Simulation summary

According to PET-OMat-S (machine-learned potential), ordered Sc0.5Al0.5N [#123] (-1% (110) biaxial strain) has an elastic strain energy of 2.925 meV/atom and a mean biaxial stress (tension positive) of -4.640 GPa. At the LDA (VWN) level, ZrSn3S8 [R-3m] (+1.5% biaxial strain in the (0001) plane) shows a calculated minimum direct band gap of 0.485 eV. According to DFT (PBE), chalcopyrite copper indium diselenide [#122] (+2% (001) biaxial strain) has a calculated band gap of 0.00 eV. In experiments on unstrained CuInSe2 (chalcopyrite, I-42d), the band gap is 1.04 eV (single crystal, 300 K, spectroscopic ellipsometry). At the DFT (PBEsol) level, Fe3Ag [#221] (remark: doubtful) shows an avg. Fermi velocity vF of 2.970 10⁵ m/s. At the GW (G0W0 from PBE) level, Hf2PtNiSn2 [#160] shows a calculated minimum direct band gap of 1.430 eV. According to DFT (r2SCAN), Ta5NbSb2 [P-4m2] (+2% biaxial strain in the (001) plane, other dimensions held) has a density of states within about 0.2 eV of the Fermi energy of 0.366 states/eV per atom, an elastic strain energy of 20.90 meV/atom and a mean biaxial stress (tension positive) of 8.761 GPa. According to LAK, cubic SrVO3 (treated as non-magnetic) has a volume of 11.6 Å^3/atom. Measurements on SrVO3 (Pm-3m) find a volume of 11.35 Å³/atom (diffraction). At the MACE-MPA-0 (machine-learned potential) level, SrCaRu2O6 [#121] (+2.4% biaxial strain parallel to (001), zero out-of-plane strain) shows an elastic strain energy of 13.54 meV/atom and a mean biaxial stress (tension positive) of 7.044 GPa. According to PET-OMat-S (machine-learned potential), Fe5Co3Mn2 [#123] has a volume of 11.3 Å^3/atom. At the MEAM (force field) level, dhcp aluminum shows a volume of 16.6 Å^3/atom. In experiments on Al (Fm-3m), the volume is 16.41 Å³/atom (diffraction). According to DFT (PBEsol), ZrSi5C6 [#156] has a volume of 11.3 Å^3/atom. According to DFT (PBEsol), Fe6PdNi [#123] (-1.5% (001) biaxial strain) has a (001) out-of-plane strain of 2.831 %. At the DFT (PBE) level, In2GaAlN4 [#6] (+3% biaxial strain parallel to (010), zero out-of-plane strain) shows a calculated minimum direct band gap of 0.418 eV. At the MACE-MPA-0 (machine-learned potential) level, SnGe3HfSiN8 [#6] shows a volume of 13.7 Å^3/atom. At the GFN1-xTB (tight binding) level, cubic dititanium carbide (-3% (001) biaxial strain) shows an elastic strain energy of 23.31 meV/atom and a mean biaxial stress (tension positive) of -10.53 GPa. According to DFT (r2SCAN), Pd4SiGe [P-6m2] (remark: doubtful: it includes the strain energy of another functional's geometry) has a heat of formation of -0.41 eV atom⁻¹. According to DFT (PBEsol), In3GaAl2N6 [#156] (+1% (10-10) biaxial strain) (remark: doubtful: the gap is so narrow that the bands may be crossed or inverted) has a calculated minimum direct band gap of 0.138 eV. According to PBE+D3(BJ), ordered WS1.25Se0.75 [#6] has an a-axis length of 5.539 Å, a lattice parameter b of 3.199 Å, a c-axis lattice parameter of 12.40 Å, a mass per unit volume of 8.556 g/cm³, a ⟨dNN⟩ of 2.439 Å and a conventional unit-cell parameter β of 90.02 degrees. According to MACE-MPA-0 (machine-learned potential), antiperovskite Cr3PtN (+3.6% (111) biaxial strain) has a volume of 11.8 Å^3/atom. At the revPBE level, Nb7Pt6 [#166] shows a calculated band gap of 0.00 eV. According to MACE-MPA-0 (machine-learned potential), LaBiAl2O6 [#123] has a C44 of 132.5 GPa. At the DFT (PBE) level, MgSnSb2 [R3m] shows a volume of 35.7 Å^3/atom. According to PBE+U, CaCoSi2O6 [C2/c] has a maximum site-projected spin moment of 2.760 μB. Experimentally, it has an ordered moment of 3.3 μB (for Co, neutron powder diffraction). At the PET-MAD-S 1.6 (machine-learned potential) level, Pb3C2Ge [I-4m2] (remark: without LO-TO splitting) shows a maximum zone-center phonon frequency (no LO-TO splitting) of 457 cm^-1.